PET-OMat-S (machine-learned potential) predicts that Pd2InSn [P4/mmm] has a mean atomic volume of 18.6 Å³/atom.
DFT (LDA) gives Mg2PBr [R3m] a mean atomic volume of 25.9 Å³/atom.
DFT-PBEsol gives Heusler Co2GeZn a mean atomic volume of 11.4 Å³/atom.
Tersoff (force field) predicts that ordered Ge0.1875Si0.8125 [#6] ((001)-plane biaxial strain: +1.5%) has a mean atomic volume of 21.0 Å³/atom.
PET-OMat-S (machine-learned potential) gives In2N4ScY [#47] (Pmm2 ordered phase, 62% dissimilar pairs) a mean atomic volume of 13.2 Å³/atom.
rev-vdW-DF2 predicts that cubic germanium telluride [#225] has a mean atomic volume of 27.0 Å³/atom. In experiments on it, the volume is 26.81 Å³/atom (diffraction).
revPBE+D3(BJ) gives BrCaSb [#69] a mean atomic volume of 27.7 Å³/atom.
DFT-PBE gives fcc silver a mean atomic volume of 17.8 Å³/atom. Experimentally, it has a volume of 17.06 Å³/atom (diffraction).
CHGNet 0.3.0+D3(BJ) (machine-learned potential) gives ordered SrZr0.5Ti0.5O3 [#123] (at a pressure of 6 GPa) a mean atomic volume of 12.8 Å³/atom.
SevenNet-l3i5+D3(BJ) (machine-learned potential) predicts that ordered Ba0.5Sr0.5TiO3 [#38] has a mean atomic volume of 12.6 Å³/atom.
TPSS predicts that orthorhombic ruthenium ditelluride has a mean atomic volume of 23.2 Å³/atom. Measurements on it find a volume of 22.66 Å³/atom (diffraction).
DFT-PBE predicts that Al2CoCu [#123] (+3% strain applied along the [001] axis) has a mean atomic volume of 12.6 Å³/atom.
PET-OMAD-S (machine-learned potential) gives SiGe [P3m1] (at 2 GPa) a mean atomic volume of 20.8 Å³/atom.
PBE+D4 predicts that La2SSe2 [#187] ((10-10)-plane biaxial strain: -1%) has a mean atomic volume of 34.1 Å³/atom.
DFT-PBE predicts that Al2GaLuO6 [#146] ((10-10)-plane biaxial strain: +1.2%) has a mean atomic volume of 10.4 Å³/atom.
rev-vdW-DF2 gives ScAlN2 [R-3m] (-1% biaxial strain in the (10-10) plane) a mean atomic volume of 9.8 Å³/atom.